Calculated properties

Q: What does GGA-PBE give for the (100) surface plane of Ti2CaSrO6 in I-42m, #121 (film thickness 8.1 Å)?
A: The E_vac − E_CBM is 3.62 eV.

Q: What does HSE06@PBE give for the (010) surface of CdP2 in Pna21 (11.0 Å film)?
A: The E_vac − E_CBM is 3.68 eV.

Q: What does HSE06 give for the (110) surface of MgPb4SnS6 in P2/m (10.8 Å film)?
A: The E_vac − E_CBM is 3.81 eV.

Task: estimate the HSE06@PBE result for the (11-20) surface of wurtzite ZnSe in P63mc (6.0 Å film).
Answer: E_vac − E_CBM 3.25 eV
In experiments on ZnSe (F-43m), the electron affinity is 4.09 eV (300 K).

Task: estimate the LDA result for an ultrathin sheet of alpha-SnSe in Pnma, #62 (4-layer stack).
Answer: E_vac − E_CBM 4.01 eV
Experimentally, SnSe (orthorhombic (GeS-type, Pnma)) has an electron affinity of 4.03 eV ((100) face, photoemission plus optical absorption).

Task: estimate the r²SCAN result for the (010) surface plane of Al2GaInSb4 in Cm, #8 (film thickness 11.0 Å).
Answer: E_vac − E_CBM 4.08 eV

Q: What does revPBE give for the (11-20) surface of AuYS2 in P3m1 (4.4 Å film)?
A: The E_vac − E_CBM is 3.12 eV.

Task: estimate the GGA-PBEsol result for the (100) surface plane of Sr2Li2CTe in Pmn21, #31 (film thickness 8.2 Å).
Answer: E_vac − E_CBM 2.24 eV

Task: estimate the r²SCAN result for the (11-20) surface plane of SnHgCO in R3m, #160 (film thickness 3.6 Å).
Answer: E_vac − E_CBM 4.42 eV

Q: What does LDA give for a sheet of WSTe in P63mc (1 layer) (remark: doubtful)?
A: The E_vac − E_CBM is 3.31 eV.

Q: What does GGA-PBE give for a (10-10)-oriented film of GaSc2N3 (slab thickness ca. 8 Å, Miller indices {211} in the underlying cubic lattice, Bi substitution at the outermost Sc positions)?
A: The E_vac − E_CBM is 4.00 eV.

Task: estimate the GGA-PBE result for the (11-20) surface plane of WZ GaAs (film thickness 12.0 Å).
Answer: E_vac − E_CBM 3.87 eV
As measured, GaAs (cubic, F-43m) has an electron affinity of 4.07 eV.

Task: estimate the HSE06@PBE result for an ultrathin sheet of SnGeSSe in Pmc21, #26 (4-layer stack) (remark: doubtful).
Answer: E_vac − E_CBM 4.08 eV

Q: What does GGA-PBEsol give for the (11-20) surface plane of ordered HgS0.5Se0.5 in P3m1, #156 (film thickness 4.3 Å)?
A: The E_vac − E_CBM is 4.08 eV.

Q: What does LDA+U give for the (001) surface plane of rutile-type VF2 (film thickness 4.9 Å)?
A: The E_vac − E_CBM is 2.59 eV.

Q: What does r²SCAN give for the (010) surface plane of Ga2AlAs3 in Cmc21, #36 (film thickness 10.4 Å)?
A: The E_vac − E_CBM is 3.76 eV.